DFT results

SnMgLa [Pnma, no. 62] by r²SCAN → net magnetic moment μ 0.26 μ_B/atom
(100)-oriented PtBiTe surface [P2₁3, no. 198] by RPBE → E_ads(C) from RPBE 4.47 eV, RPBE-calculated adsorption energy E_ads for CH₃ 1.01 eV, RPBE adsorption energy of C relative to that of CH₃ 3.46 eV
Mg2CdTe3 [P42/mmc], (110) surface by r²SCAN+rVV10 → surface energy σ 0.27 J m-2
Ga₃Bi₂La₃O₁₂ [I4₁/acd, no. 142] by DD-r²SCANH with spin-orbit coupling → theoretical bandgap 4.42 eV
Zn₇HgMg₂₄O₃₂ [P4̄2m, no. 111], pH: 7 by a Pourbaix diagram (r²SCAN, with tabulated energies of ions and oxides) → energy above the Pourbaix hull at pH = 7 and E = 1.23 V 0.37 eV atom⁻¹, fraction of non-O, non-H atoms dissolved or released as gas at pH 7 and 1.23 V 100 %, volume of oxygen-bearing solid decomposition products relative to the original volume at 1.23 V and pH 7 0.0
FeWSi [F4̄3m, no. 216] by r²SCAN → bulk elastic modulus 251 GPa
(001)-oriented Cu₂SrSi surface [Pmmn, no. 59] by r²SCAN → vacuum work function 2.44 eV
Cs₃AsO [Cm, no. 8] by r²SCAN → ρ 4.52 g/cc, decomposition energy (negative if stable) 26 meV per atom, cohesive energy Ec 2.53 eV atom⁻¹
Cd₃S₂Cl₂ [R3̄m, no. 166] by r²SCAN+rVV10 → volume per atom 22.0 A^3/atom
BaIr3O6 [C2/m], (001) surface by r²SCAN (remark: on (001), nearest to Ba and O) → dissociative chemisorption energy of H₂ with fragments on neighbouring sites at the r²SCAN level 0.56 eV
NbRhO₄ [Cmmm, no. 65] by HSE → theoretical direct gap Eg^dir 0.77 eV
Zr₉In₂N₈ [P3̄m1, no. 164] by r²SCAN → volume per atom 13.8 A^3/atom
angelellite (Fe₄O₁₁As₂) [P1̄, no. 2] by r²SCAN+U → formation energy per atom -1.59 eV atom⁻¹
Ta₂MgN [P6₃/mmc, no. 194] by r²SCAN → shear modulus 74 GPa, Young's modulus of elasticity 191 GPa
(011̄2)-oriented PdTe₃ surface [P3̄m1, no. 164] by r²SCAN+rVV10 (remark: perhaps lowered by a distortion) → surface energy σ 0.47 J m-2
HfGaSe₃ [P6₃/mmc, no. 194] by r²SCAN+rVV10 → shear modulus 23 GPa, Young's modulus of elasticity 57 GPa